Simulation summary

We ran r²SCAN+rVV10 on ordered Cd$_{0.5}$Zn$_{0.5}$Te$_{0.25}$S$_{0.75}$ [C2, monoclinic] and found that its incompressibility is 64 GPa.
When RbCO2F [P21/c] is calculated with r2SCAN, the incompressibility is 12 GPa.
When the Sc-Ni-Zn compound Sc$_{3}$Ni$_{2}$Zn$_{3}$ [Cmcm, orthorhombic] is calculated with r2SCAN, the incompressibility is 100 GPa.
We ran PBEsol on beta-Ti3Au [Pm-3n] and found that its incompressibility is 153 GPa.
When cesium barium bromide (CsBaBr$_{3}$) [R3c, rhombohedral] is calculated with r²SCAN+rVV10, the incompressibility is 15 GPa.
When lithium magnesium iodide (Li$_{6}$MgI$_{8}$) [Fm$\bar{3}$m, cubic] is calculated with r2SCAN, the incompressibility is 19 GPa.
When the Y-Fe-Al compound YFe$_{8}$Al$_{4}$ [I4/mmm, tetragonal] is calculated with r2SCAN, the incompressibility is 121 GPa.
When rock salt CrN [Fm$\bar{3}$m, cubic] is calculated with r2SCAN, the incompressibility is 268 GPa. In the lab, it shows a bulk modulus of 257 GPa (powder, 300 K, synchrotron X-ray diffraction in a large-volume press).
We ran r2SCAN on strontium tin iodide (Sr$_{3}$SnI$_{2}$) [Immm, orthorhombic] and found that its incompressibility is 21 GPa.
We ran r2SCAN on Al2SiTe [I-42d] and found that its incompressibility is 58 GPa.
When RbLiCdO2 [C2/m] is calculated with r2SCAN, the incompressibility is 53 GPa.
When orthorhombic Ca$_{2}$Ge is calculated with r2SCAN, the incompressibility is 38 GPa.